Within PBE, L12 AlFe3 is found to have a lowest optical phonon at the zone centre (negative if imaginary) of 226.7 cm⁻¹.
NiSi3P4 (space group I-42m, #121) (+3% [110] uniaxial strain) was studied in PET-OMAD-S (machine-learned potential), where its volume equals 17 Å³ per atom. Experiment gives unstrained NiSi3P4 (I-42m) a volume of 17.22 Å³/atom (diffraction).
An ultrathin sheet of lead monoxide (+1.5% equibiaxial in-plane strain) was studied in LDA, where its ionization potential equals 5.0 eV.
Within LDA, Ti3Nb3Al2C4 (space group P3m1, #156) (+0.5% (0001) biaxial strain) is found to have a density of states within about 0.4 eV of the Fermi level of 0.326 states/eV per atom.